First-principles data

Task: estimate the DFT-PBEsol result for TiNbCo4 (Pmma) (+2.4% biaxial strain in the (010) plane, other dimensions held) (remark: doubtful).
Answer: magnetic moment 0.32 μB per atom

Q: What does B3LYP give for HAlO2 (Pmn21)?
A: The calculated smallest direct gap is 8.458 eV.

Q: What does DFT-PBE give for L10 NiFe (under an applied pressure of 20 GPa)?
A: The lattice constant a is 2.437 Å, the lattice constant c is 3.504 Å, the density is 9.136 g/cm³, the mean distance to the nearest neighbour is 2.437 Å, the shortest distance from Fe to its first shell of neighbours is 2.437 Å and the longest distance from Fe to its first shell of neighbours is 2.458 Å.
As measured, NiFe (tetrataenite, P4/mmm) at ambient pressure has a density of 8.275 g/cm³ (calculated from cell). As measured, NiFe (tetrataenite, tetraauricupride type, P4/mmm) at ambient pressure has a = 2.533, c = 3.582 Å (primitive tetragonal cell, Z=1).

Q: What does PBE+U give for lithium chromium iron oxide (LiCr3Fe2O8) (R3m)?
A: The lattice constant a is 5.974 Å and the lattice constant c is 14.60 Å.

Q: What does DFT-r2SCAN give for the Li-Y-Ag compound LiY6Ag (P-6m2)?
A: The volume is 28.7 Å³ per atom.

Task: estimate the rVV10 result for B6N5P (R32).
Answer: lowest optical phonon at the zone centre (negative if imaginary) -221.7 cm⁻¹

Task: estimate the PBE+D3(BJ) result for HfTi4Se10 (P-3m1) (-3.6% biaxial strain in the (0001) plane).
Answer: strain normal to the (0001) plane 1.931 %

Task: estimate the SevenNet-l3i5 (machine-learned potential) result for the Ag-Pd-Sn compound AgPd2Sn (R3m).
Answer: formation energy -0.35 eV per atom

Q: What does DFT-PBEsol give for gallium copper sulfide (GaCuS2) (P3m1) (remark: without LO-TO splitting)?
A: The highest zone-center phonon is 387 cm⁻¹.
When GaCuS2 (chalcopyrite, I-42d) is measured, the highest zone-centre phonon is 372 cm⁻¹ (Raman spectroscopy).

Task: estimate the PBE+D3(BJ) result for Mg3Cd2Zn3S8 (Cmm2).
Answer: hole mass (harmonic mean over directions) 0.497 m_e

Q: What does DFT-PBEsol give for palladium nickel germanide (PdNiGe2) (P21/m)?
A: The density of states within about 0.2 eV of the Fermi level is 0.320 states/eV per atom.

Task: estimate the rev-vdW-DF2 result for ScB3N4 (P-6m2) (keeping the AlB3N4 lattice).
Answer: density of states within about 0.2 eV of the Fermi level 0.142 states/eV per atom

Q: What does DFT-PBE give for MoNi4 (I4/m) (+1% biaxial strain in the (001) plane)?
A: The density of states within about 0.2 eV of the Fermi level is 1.051 states/eV per atom, the energy relative to the unstrained cell is 1.519 meV/atom and the mean in-plane stress, positive in tension is 2.312 GPa.

Task: estimate the DFT-PBEsol result for ordered Sn0.25Si0.75 (P3m1).
Answer: volume 23.3 Å³ per atom

Task: estimate the DFT-PBEsol result for TiSiN2O (Cc) (+1% uniaxial strain along [001], other dimensions held).
Answer: lowest optical phonon at the zone centre (negative if imaginary) 139.2 cm⁻¹

Q: What does DFT-PBE give for AuAlAsI (R3m)?
A: The lattice constant a is 4.181 Å, the lattice constant c is 22.54 Å, the density is 6.216 g/cm³, the mean distance to the nearest neighbour is 2.508 Å, the shortest distance from Au to its first shell of neighbours is 2.417 Å and the longest distance from Au to its first shell of neighbours is 2.417 Å.

Q: What does PBE+SOC give for B2 AuZn (Pm-3m)?
A: The density of states within about 0.2 eV of the Fermi level is 0.236 states/eV per atom and the mean Fermi velocity is 14.28 10⁵ m/s.

Q: What does r2SCAN+rVV10 give for molybdenum rhenium sulfide (MoReS4) (P-6m2) (remark: doubtful: it includes the strain energy of another functional's geometry)?
A: The formation energy is -0.71 eV per atom.

Task: estimate the DFT-PBEsol result for lead titanium oxide (Pb3TiO5) (I4/mcm).
Answer: volume 15.3 Å³ per atom

Task: estimate the revPBE+D3(BJ) result for Na2Cu2TeO6 (C2/m).
Answer: magnetic moment 0.00 μB per atom

Q: What does revPBE give for strontium yttrium palladium carbide (SrYPd4C4) (F222)?
A: The volume is 15.2 Å³ per atom.

Q: What does DFT-r2SCAN give for GeZr2O6 (C222)?
A: The calculated smallest direct gap is 5.148 eV.

Task: estimate the DFT-PBEsol result for an atomically thin sheet of silver niobium chloride (AgNbCl6) (keeping the NaNbCl6 lattice).
Answer: ionization energy 6.77 eV

Task: estimate the DFT-r2SCAN result for AlB2N3 (Cmc21) ((010)-plane biaxial strain: +0.8%).
Answer: longest distance from B to its first shell of neighbours 1.653 Å and strain normal to the (010) plane -0.374 %